How well do first-principles methods describe HoTe3 (Cmcm)?

### Volume
| source | value | notes |
|---|---|---|
| r²SCAN+D3 | 29.5 Å³/atom | calculated |
| r²SCAN+rVV10 | 29.58 Å³/atom | calculated |
| vdW-DF3-opt2 | 29.4 Å³/atom | calculated |
| r²SCAN+D4 | 29.82 Å³/atom | calculated |
| measured | 29.07 Å³/atom | 300 K, diffraction |